Simulation summary

- Sc4InN5 [R-3m], -3% biaxial strain in the (0001) plane, other dimensions held: DFT-PBE (remark: doubtful) energy relative to the unstrained structure 35.67 meV per atom
- HfNbTe4 [P2/m]: rev-vdW-DF2 density 7.782 g/cm3, ⟨d_NN⟩ 2.831 Å, cell parameter a 6.559 Å, cell length b 3.787 Å, unit-cell edge length c 6.716 Å, ∠(a, c) of the conventional cell 90.09 degrees
- dhcp Ag, initial space group P63/mmc: SCC-DFTB (tight binding) electronic density of states near the Fermi level (within about 0.2 eV) 0.346 states/eV per atom, Fermi velocity averaged over the Fermi surface 11.29 10⁵ m/s, relative energy vs. the R-3m polymorph -0.82 meV per atom
- SSnTe, free-standing 2D crystal: rev-vdW-DF2 (remark: doubtful) vacuum work function 5.81 eV
- orthorhombic Au2Br3Cs [Cmcm]: DFT-PBE density 5.844 g/cm3, ⟨d_NN⟩ 2.852 Å, cell parameter a 10.94 Å, cell length b 14.09 Å, unit-cell edge length c 5.654 Å, Br-site bond distance averaged over the first neighbor shell 2.843 Å
- hexagonal GaInN2 [P-6m2]: DFT-r2SCAN average volume per atom 13.2 Å³/atom
- cubic O2Si [Fd-3m]: non-SCC DFTB (tight binding) average volume per atom 16.2 Å³/atom; vs lab value: volume = 15.04 Å³/atom (diffraction)
- Y4PTe3 [Pm-3m]: WC computed E_g 0.00 eV
- orthorhombic Ag3Fe [Pmm2]: DFT-PBEsol (remark: doubtful) Fermi velocity averaged over the Fermi surface 3.318 10⁵ m/s
- tetragonal Au2GeMgS4 [I-42m]: DFT-PBEsol E_form -0.39 eV/atom
- hexagonal AgBSi [P63/mmc]: DFT (LDA) average volume per atom 13.4 Å³/atom
- PbZrO3 [P4mm], on the lattice of PbTiO3: DFT-r2SCAN computed E_g 2.48 eV